Simulation summary

In experiments on bulk SrAlGe (P-6m2), the band gap is 0 eV (a metal, no gap). LDA predicts that a (11-20)-oriented surface of SrAlGe (space group P-6m2, #187) (4.3 Å thick) has a computed bandgap of 0.00 eV.